We ran AM05 on orthorhombic bixbyite manganic oxide and found that its volume is 10.3 Å³ per atom. Experiment gives it a volume of 10.43 Å³/atom (diffraction).

We ran PBEsol on Ti3GeC2 MAX phase and found that its volume is 12.0 Å³ per atom.